Compound & Symmetry & System & Method & Volume per atom [Å³/atom] & measured \\
\hline
MnFePdNi & P4mm & - & DFT-PBEsol & 12.5 & - \\
4H-SiC & #186 & +0.75% isotropic strain within the (0001) plane & DFT (LDA) & 10.3 & unstrained SiC (R3m): volume 10.35 Å³/atom (diffraction) \\
Si3Sb4 & #176 & -1.5% uniaxial deformation along [1-100] & DFT-PBEsol & 31.2 & - \\
Al2AgTi & #225 & - & DFT-PBE & 16.5 & - \\
ordered Zr0.25Ti0.75O2 & #65 & - & MACE-MPA-0 (machine-learned potential) & 11.3 & - \\
ThCr2Si2-type Co2LaP2 & #139 & - & SevenNet-l3i5 (machine-learned potential) & 16.0 & - \\
GePb7 & #215 & - & SCAN & 37.9 & - \\
AlYO3 & #74 & - & SevenNet-0 (machine-learned potential) & 10.4 & AlYO3 (P63/mmc): volume 12.34 Å³/atom (diffraction) \\
ordered Ge0.5Si2.5N4 & #6 & -1% isotropic strain within the (010) plane & GFN1-xTB (tight binding) & 11.4 & - \\
ordered CsPbBr1.5Cl1.5 & #166 & -1% isotropic strain within the (0001) plane & DFT-PBEsol & 37.5 & - \\
ordered In0.5Ga0.5As & #166 & - & DFT-PBEsol & 20.6 & - \\
RhCuAl4 & P4/mmm & at 9 GPa & MACE-MPA-0 (machine-learned potential) & 15.5 & - \\
V2ZrN3 & #164 & - & DFT-PBE & 9.9 & - \\
Cu3AgTi4 & #38 & - & DFT-PBE & 15.1 & - \\
stannite-type ZnCu2GeTe4 & - & +1% isotropic strain within the (001) plane & DFT-PBEsol & 26.8 & - \\
WMo2 & I4/mmm & - & PET-OMat-S (machine-learned potential) & 15.9 & - \\